According to hybrid DFT (HSE06), Cu3GaIr4Os2Ta2S16 (I-42m) has a calculated minimum vertical gap between the valence and conduction bands of 1.13 eV, a calculated E_g (with SOC) of 1.04 eV, a crystal density of 7.75 g/cc and an energy relative to competing phases of 86 meV/atom. According to r2SCAN+rVV10, BiRuTaO7 (P21) has a calculated minimum vertical gap between the valence and conduction bands of 0.57 eV. According to r2SCANh, KNa3(O2)4 (C2/m) has a calculated minimum vertical gap between the valence and conduction bands of 1.80 eV, a crystal density of 2.31 g/cc and an energy relative to competing phases of 1 meV/atom. At the hybrid DFT (HSE06) level, GdBiO3 (P63/mmc) shows a calculated minimum vertical gap between the valence and conduction bands of 3.11 eV. Experimentally, GdBiO3 (fluorite-type cubic, Fm-3m) has a band gap of 2.25 eV (powder, UV-Vis diffuse reflectance). At the HSE06+D3 level, K3Cu5Te4 (P-3m1) shows a calculated minimum vertical gap between the valence and conduction bands of 1.06 eV and a crystal density of 4.99 g/cc. According to DFT (r2SCAN), Ga2O3 (Cc) has a calculated minimum vertical gap between the valence and conduction bands of 2.84 eV. When Ga2O3 (β, C2/m) is measured, the smallest direct gap is 4.9 eV (ARPES). At the r2SCAN+rVV10 level, Cr2Sn2S5 (Pbcm) shows a calculated minimum vertical gap between the valence and conduction bands of 1.08 eV. At the hybrid DFT (HSE06) level, TlFeO3 (R3m) shows a calculated minimum vertical gap between the valence and conduction bands of 2.55 eV.